Computed values

Li3InTe2I2 [R-3m] by r2SCAN+rVV10 => average volume per atom 26.7 Å3/atom
chalcopyrite CuBTe2 by r2SCAN+rVV10 => average volume per atom 21.4 Å3/atom
LaPtCd2 [Cmcm] by r2SCAN => average volume per atom 23.3 Å3/atom
CaAgSb [Pnma] by HSE06 => average volume per atom 25.2 Å3/atom; vs experimental value: volume = 24.75 Å³/atom (diffraction)